When cubic perovskite BaMoO3 (No. 221) (at 6 GPa) is calculated with DFT (PBEsol), the calculated band gap is 0.00 eV. When Hg6S2Se3Te (No. 156) (-1% biaxial strain in the (0001) plane) is calculated with HSE06 hybrid DFT, the calculated band gap is 0.00 eV. When ZrWC2 (P-6m2) (+2.4% uniaxial strain along [1-100], other dimensions held) is calculated with optB88-vdW, the calculated band gap is 0.00 eV. When ZrTiO4 (Cmmm) is calculated with GW (G0W0@PBEsol), the calculated band gap is 3.59 eV. As measured, ZrTiO4 (alloy, Pbcn) has a band gap of 3.65 eV (diffuse reflectance at room temperature). We ran HSE06@PBE on cubic HfO2 (No. 225) and found that its calculated band gap is 5.54 eV. Measurements on HfO2 (monoclinic, P21/c) find a band gap of 5.7 eV. We ran DFT (PBE) on LaAsTe3 (No. 11) (-1.5% uniaxial strain along [100]) and found that its calculated band gap is 0.00 eV. When Hf2TiTaO8 (P2) (on the lattice of Hf2TiVO8) is calculated with DFT (PBEsol), the calculated band gap is 0.00 eV. We ran GW (G0W0@LDA) on CdZn2Te3 (No. 156) and found that its calculated band gap is 1.66 eV.